crystal  space group  case  method  remark  result  expt.
AgAlCuSc  F-43m, #216  -  PBEsol  -  elastic modulus C$_{44}$ 58.29 GPa; free-carrier plasma energy averaged over all directions 4.979 eV; (ρλ)_avg over directions 12.79 10⁻¹⁶ Ω m²; Poisson's ratio (Hill) 0.349; polycrystalline longitudinal elastic wave velocity v$_{l}$ 5.064 km s⁻¹; isotropic aggregate V$_{S}$ 2.440 km s⁻¹  -
Mg$_{4}$SiSn  P4/mmm, #123  -  rMS-RPBEl  -  V/N 24.1 Å³ per atom  -
NbPtSe$_{4}$  P2/m, #10  -  vdW-DF-cx  without LO-TO splitting  highest Γ-point phonon frequency 241 cm^-1  -
AgF$_{2}$Li  R-3m, #166  -  HSEsol  -  computed min. direct gap 4.964 eV  -
AgI$_{4}$InRb$_{2}$  P2/m, #10  -  r2SCAN  -  heat of formation -1.13 eV/atom  -
MgO  -  +0.8% uniaxial strain along [110]  PET-OMAD-S (machine-learned potential)  -  V/N 9.4 Å³ per atom  unstrained MgO (Fm-3m): volume = 9.33 Å³/atom (diffraction)
AgSbSn  F-43m, #216  +1.5% uniaxial strain along [001]  HISS+SOC  -  strain energy E$_{s}$ 0.905 meV atom⁻¹; uniaxial stress σ (positive in tension) 0.722 GPa  -
MgTe$_{3}$Zn$_{2}$  Imm2, #44  -  PBEsol  without LO-TO splitting  highest Γ-point phonon frequency 260 cm^-1  -